With PBEsol+DMFT at 600 K with a fixed double counting, we obtain for Fe2P-type FeMnP (double counting: fixed, kelvin: 600) a proportion of states on the magnetic ions at the poorer edge of the DMFT band gap, defined as 0 if the gap is absent or set by a broad band of 0.0 %.
With DD-r2SCANH with spin-orbit coupling, we obtain for perovskite NaSbO3 (space group Pnma) an E_g^dir − E_g (DD-r2SCANH) of 0.00 eV.
Calculations on HfCu3Te3I (space group R3m) with HSE06 yield a calculated band gap of 1.93 eV.
With r2SCAN+rVV10, we obtain for Sr2CuO2Cl2 (space group I4/mmm) a volume per atom of 17.3 Å³ per atom. Experiment gives Sr2CuO2Cl2 (I4/mmm) a volume of 17.63 Å³/atom (diffraction).
Calculations on LiBeSO4F (space group C2221) with DD-r2SCANH yield a calculated band gap of 11.82 eV.
With r2SCAN, we obtain for AlCs2F7 (space group P4/mmm) a calculated band gap of 0.99 eV.
Calculations on vacancy-ordered double perovskite SnCs2Cl6 with r2SCAN yield a volume per atom of 32.0 Å³ per atom. In experiments on SnCs2Cl6 (Fm-3m), the volume is 30.97 Å³/atom (diffraction).
Calculations on MnLiPO4 (space group Cmcm) with r2SCAN+U yield a calculated band gap of 4.36 eV.
Calculations on AlIr2Ca2 (space group C2/c) with r2SCAN yield a calculated band gap of 0.00 eV.
Calculations on GaCuY (space group Pnma) with r2SCAN yield a net magnetization of 0.00 μB per atom.
Calculations on HfFeO3 (space group Pnma) with r2SCAN+U yield a ρ_calc of 8.94 g/cm3 and a ΔE vs. competing phases of 160 meV per atom.
Calculations on GaInFe6H2 (space group Fm-3m) with r2SCAN yield a maximum on-site magnetic moment of 2.46 μB, a magnetization of 1.64 T, a magnitude of the spin polarisation P at the Fermi energy of 3 % and a ferromagnetic stabilization energy relative to the lowest competing magnetic order of 148 meV per magnetic atom.